Simulation summary

Co7Ni5 (Pmm2), +3% uniaxial strain along [001]
functional: HISS
remark: doubtful
E_strain: -16.89 meV atom⁻¹
uniaxial stress (+ tensile, − compressive): 2.091 GPa

Ag5Cu3 (P4/mmm)
functional: DFT (r2SCAN)
DOS near E_F (about ±0.2 eV): 0.264 states/eV per atom

Mg2Zn3SSe4 (R3m), -1.5% biaxial strain in the (10-10) plane
functional: hybrid DFT (HSE06)
theoretical bandgap energy: 2.7 eV

tetra-auricupride (AuCu)
functional: mBEEF
atomic volume: 14 Å^3/atom
experiment: volume 14.39 Å³/atom (diffraction)